{"compound": "Cs2S", "space_group": "R-3m", "method": "r2SCAN+rVV10", "average volume per atom [Å^3/atom]": 56.4, "expt.": "Cs2S (Pnma): volume 39.93 Å³/atom (diffraction)"}
{"compound": "WMnIr2", "space_group": "P4/mmm", "method": "r²SCAN", "average volume per atom [Å^3/atom]": 14.4}
{"compound": "HfSn6O8", "space_group": "R-3", "method": "r²SCAN", "average volume per atom [Å^3/atom]": 19.1}
{"compound": "CdZn3(NH2)2F6", "space_group": "Pmn21", "method": "HSE06", "average volume per atom [Å^3/atom]": 12.5}
{"compound": "ZnIn2GeN4", "space_group": "P-4", "method": "r²SCAN", "average volume per atom [Å^3/atom]": 13.4}
{"compound": "Hf4Ta2TlB8Bi", "space_group": "C2/c", "method": "r²SCAN", "average volume per atom [Å^3/atom]": 14.4}
{"compound": "Cd15PdTe15", "space_group": "Pc", "method": "r²SCAN", "average volume per atom [Å^3/atom]": 34.4}
{"compound": "NaSc3Ga4Hf2N10", "space_group": "R3m", "method": "r²SCAN", "average volume per atom [Å^3/atom]": 11.8}
{"compound": "SrAl2ThO6", "space_group": "Fm-3m", "method": "r²SCAN", "average volume per atom [Å^3/atom]": 10.6}
{"compound": "Cs3W2Si2N8", "space_group": "Pmm2", "method": "r²SCAN", "average volume per atom [Å^3/atom]": 18.8}
{"compound": "Ba3Ag2Sc2O5Te2", "space_group": "I4/mmm", "method": "r²SCAN", "average volume per atom [Å^3/atom]": 19.7}
{"compound": "NaSr6O6(O2)", "space_group": "Cm", "method": "r²SCAN", "average volume per atom [Å^3/atom]": 16.5}
{"compound": "strontium tellurite", "space_group": "P21/m", "method": "r2SCAN+rVV10", "average volume per atom [Å^3/atom]": 16.2, "expt.": "SrTeO3 (C2): volume 17.89 Å³/atom (295 K, diffraction)"}
{"compound": "InCrO3", "space_group": "R-3", "method": "r²SCAN", "average volume per atom [Å^3/atom]": 11.2}
{"compound": "NaYTe2", "space_group": "R-3m", "method": "r2SCAN+rVV10", "average volume per atom [Å^3/atom]": 31.1}
{"compound": "PrPt5", "space_group": "P6/mmm", "method": "r²SCAN", "average volume per atom [Å^3/atom]": 18.5, "expt.": "volume 18.10 Å³/atom (diffraction)"}